First-principles data

[DFT-PBEsol] TiW4 (110) (#87), d_slab = 14.9 Å: calculated E_gap = 0.0 eV
[DFT-HSE06] Rb2LiVS4 (#70): calculated E_gap = 2.7 eV
[DFT-HSE06] BeMg2Te2Se (Cm): calculated E_gap = 2.5 eV
[DFT-PBEsol] Ag3Cu2 (110) (#99), d_slab = 6.1 Å: calculated E_gap = 0.0 eV
[HSE03] La3Ni2N3Sb2 (#139): calculated E_gap = 0.0 eV
[SOGGA] Rh2Sn (Pnma), (001) surface, 12.0 Å film: calculated E_gap = 0.0 eV
[DFT-HSE06] SnCd2HgSe4 (I-4): calculated E_gap = 1.1 eV
[DFT-HSE06] CaMgS2, (001)-cut slab, thickness: approx. 8 Å, indexing: ordered cell, substitution: Mn for outermost Mg: calculated E_gap = 3.1 eV
[DFT-r2SCAN] ordered PbSe0.5Te0.5 (#12): calculated E_gap = 0.9 eV; vs measured: PbSe0.5Te0.5 (alloy, Fm-3m): band gap = 0.3 eV (300 K, optical gap)
[DFT-HSE06] Ir4P3N5 (P1): calculated E_gap = 1.0 eV
[DFT-PBEsol] YTaGe (#129): calculated E_gap = 0.0 eV
[DFT-HSE06] ordered AgCd0.5Hg1.5AlS4 (#5): calculated E_gap = 1.6 eV
[DFT-r2SCAN] Pb2HfRuO6 (#87): calculated E_gap = 0.0 eV
[HISS] KBr3 (10-10) (#166), d_slab = 10.7 Å: calculated E_gap = 3.5 eV
[DFT-PBEsol] Zr2ZnAl, (010)-cut slab, thickness: approx. 8 Å, indexing: ordered cell, substitution: Ga for outermost Al: calculated E_gap = 0.0 eV
[DFT (LDA)] orthorhombic CaZrO3 (Pnma), (001) surface, 11.1 Å film: calculated E_gap = 3.9 eV